Calculated properties

Formula; Symmetry; Case; Functional; Remark; Result; experiment
SmRhP; I41md; -; HSE06; -; "near-Fermi-level density of states (DOS, window half-width ≈ 0.2 eV) 0.403 states/eV per atom; spin polarization near the Fermi level 9.10 %; maximum local spin moment 5.145 μB"; -
Ba1 O12 Sr3 Ti4; Amm2; -; LAK; doubtful; directionally averaged hole effective mass (harmonic mean) 1.204 mₑ; -
Ba1 Ni1 Sn2; Cmcm; -; SevenNet-l3i5 (machine-learned potential); -; incompressibility 48 GPa; -
C2 Co5 Ga1; Immm; biaxially strained by +0.5% in the (001) plane; PBEsol; -; "first-shell C bond distance (max.) 2.125 Å; ε⊥ (normal to the (001) plane) -0.621 %"; -
LuPt2Al2; P4/nmm; +2% uniaxial strain along [110]; SG4; -; calculated band-gap energy 0.0 eV; -
Sr2AuIn; Amm2; -; mBEEF; -; "near-Fermi-level density of states (DOS, window half-width ≈ 0.2 eV) 0.799 states/eV per atom; average electron speed at the Fermi level 4.125 10⁵ m/s"; -
Co1 Hf1 Mn1 Pt1; Pmmm; -; PBEsol; -; net spin moment 0.9 μ_B/atom; -
Rh1 Si2; Fm-3m; -; RPA@r2SCAN; -; ΔEf -0.4 eV atom⁻¹; -
Al2 Ga3 In1 N6; C222; biaxially strained by -2% in the (001) plane; LDA; -; "E_strained − E_unstrained 7.553 meV atom⁻¹; average in-plane stress (σxx + σyy)/2 (tensile > 0) -5.416 GPa"; -
C18H12P4; P-1; -; LDA; doubtful; effective mass of electrons 1.51 mₑ; -
ordered Mg0.75Cd0.25O; Pmmm; -; MACE-MPA-0 (machine-learned potential); -; mean atomic volume 11 Å³/atom; -
Hf4TiCr; Amm2; -; HSE06; -; calculated band-gap energy 0.0 eV; -
KRhBr6; R-3; -; PBEsol; -; mean atomic volume 27 Å³/atom; -
Cu6 Pb1; R-3m; -; GFN1-xTB (tight binding); doubtful: it relaxed to a cell whose proportions differ from the given one's by over 8%; mean atomic volume 16 Å³/atom; -
C3H5N9; P-1; biaxially strained by -2% in the (001) plane; rVV10; doubtful; directionally averaged hole effective mass (harmonic mean) 5.354 mₑ; -
cubic perovskite CsPbBr3; -; +1% strain along the [110] axis, no transverse cell relaxation; PBEsol; -; "directionally averaged hole effective mass (harmonic mean) 0.136 mₑ; E_strained − E_unstrained 0.360 meV atom⁻¹; axial stress under uniaxial loading (tensile positive) 0.324 GPa"; unstrained CsPbBr3 (Pnma): hole mass = 0.24 m_e (single crystal, angle-resolved photoelectron spectroscopy)
Ca1 Mg1 O7 V2; C2; -; r2SCAN+D3(BJ)-ATM; -; mean atomic volume 13 Å³/atom; Ca1 Mg1 O7 V2 (P21/c): volume = 12.36 Å³/atom (diffraction)
Pd1 Zn4; Immm; same cell size and shape as PdCu4; PBEsol; -; incompressibility 232 GPa; -
Pb2 S1 Se3 Zn2; R3m; -; HSE12s; -; calculated band-gap energy 0.9 eV; -
Cd1 Mg2 O6 Sn3; Cm; [100]–[010] shear strain: +4.5%; r2SCAN+D3(BJ); -; "E_strained − E_unstrained 0.864 meV atom⁻¹; shear stress 0.368 GPa"; -
Ce1 Fe2 In3; P6/mmm; -; PET-OMat-S (machine-learned potential); -; "elastic stiffness c44 44.39 GPa; highest Γ-point phonon frequency of the simulation cell 262.7 cm^-1; polycrystalline Poisson's ratio ν (Hill average) 0.281; polycrystalline longitudinal sound velocity 3.942 km s⁻¹; speed of sound (shear waves, polycrystal) 2.176 km s⁻¹; Debye temperature (elastic) 260.2 K"; -
As2 S3; P21/m; -; r2SCAN+D4; -; "directionally averaged hole effective mass (harmonic mean) 0.406 mₑ; median optical transition energy E_med 2.493 eV"; -
Al6 As5 B1 P2; Imm2; -; r2SCAN; -; directionally averaged hole effective mass (harmonic mean) 0.317 mₑ; -
HfPtO4; Cmmm; -; GW (G0W0 from r2SCAN); -; calculated Eg (direct) 2.178 eV; -